First-principles data

## Sc₂AgZn (110) surface in Fm-3m, #225
r2SCAN results
surface energy: 1.34 J/m²

## MnSiO₃ (manganese metasilicate) in C2/c, #15
r2SCAN+U results
volume: 11.6 Å³ per atom
experimental value: MnSiO3 (P-1): volume = 11.60 Å³/atom (diffraction)